Computed values

| Formula | Space group | Theory | Result | measured |
|---|---|---|---|---|
| Al5AuRh4 | P4/mmm | r2SCAN meta-GGA | volume-specific absorption cross-section σ_abs/V of a small sphere in H₂O (400–700 nm) 22 μm²/μm³; volume-specific absorption cross-section σ_abs/V of a small sphere in H₂O (700–1350 nm) 5.8 μm²/μm³ | - |
| Sr2BiVO6 | Cmc21 | r2SCAN meta-GGA | B 53.6 GPa | - |
| La3Ni7Pd2 | R-3m | r2SCAN meta-GGA | spectral reflectance R(λ) at 450 nm 54 %; spectral reflectance R(λ) at 550 nm 58 %; spectral reflectance R(λ) at 633 nm 56 %; spectral reflectance R(λ) at 650 nm 56 % | - |
| Ga4Pt6Sr | P-6m2 | r2SCAN meta-GGA | bulk elastic modulus 165 GPa | - |
| AsSn3Te2 | I4/mmm | r2SCAN+rVV10 | interband contribution to ε2 at 3 eV 15; interband contribution to ε2 at 5 eV 3.0 | - |
| La2TeO6 | P212121 | HSE06 hybrid DFT | calculated energy gap 5.01 eV | optical gap 4.3 eV (roughly, at an unstated temperature, from a diffuse-reflectance Tauc plot, on a powder) |
| C16H13Cl2FN2OS | P-1 | r2SCAN+rVV10 | mh* at 18° from [110] 4.7 m₀; mh* at 30° from [1−10] 11 m₀; mh* at 8° from [011] 30 m₀ | - |
| Pd3AgTe | P21/m | r2SCAN meta-GGA | real part ε1 of the complex permittivity for 633 nm light -3.6; imaginary permittivity ε″ at 633 nm 21 | - |